B20 CoSi in P213, +1% biaxial strain in the (111) plane by GGA-PBE -> volume 11 Å³ per atom
VLiCs$_{2}$O$_{4}$ in Cmc2$_{1}$, #36 by PBE+U -> volume 20 Å³ per atom; vs experimental value: volume 19.02 Å³/atom (diffraction)
BiInO$_{3}$ (bismuth indate) in Pnma, #62, +2% equibiaxial strain in (001) by PET-OMAD-S+D3(BJ) (machine-learned potential) -> volume 14 Å³ per atom; vs experimental value: unstrained BiInO3 (Pnma): volume 13.99 Å³/atom (diffraction)
Lu2In3Ga3 in Pmm2 by WC -> volume 21 Å³ per atom
CaPbZr2O6 in P4mm by GGA-PBE -> volume 15 Å³ per atom
SnAu$_{4}$Sb in R3, #146, at 2 GPa by r²SCAN -> volume 20 Å³ per atom
SnGe2Te3 in Immm by GGA-PBEsol -> volume 27 Å³ per atom
Mo$_{4}$SSe$_{7}$ in Cm, #8, +2.4% equibiaxial strain in (100) by GFN1-xTB (tight binding) -> volume 21 Å³ per atom
Hf$_{2}$CN in Pmmn, #59, -2.4% equibiaxial strain in (100) by PET-MAD-S 1.6 (machine-learned potential) -> volume 12 Å³ per atom
PtVTe$_{4}$ in P2/m, #10, -2.4% equibiaxial strain in (001) by GGA-PBEsol -> volume 24 Å³ per atom
Zn$_{2}$MgO$_{3}$ in Cm, #8, +1.2% equibiaxial strain in (100) by SevenNet-0 (machine-learned potential) -> volume 12 Å³ per atom
AuAgBr$_{2}$ in P3m1, #156, at 1 GPa by PBE+D3(BJ) -> volume 25 Å³ per atom